Calculated properties

r2SCAN run on quaternary Heusler MnFeCoGe finished: maximum atomic magnetic moment μ_max = 2.97 μ_B, volume magnetization μ0M = 1.03 T, absolute spin polarisation at the Fermi level = 81 %, FM stabilisation energy against the most favourable competing order = 16 meV per magnetic atom; vs lab value: saturation moment per atom 0.95 μB (quaternary Heusler, Y type, quoted from earlier experiment)
HSEsol run on CsCdSb in P63/mmc finished: volume per atom = 39 A^3/atom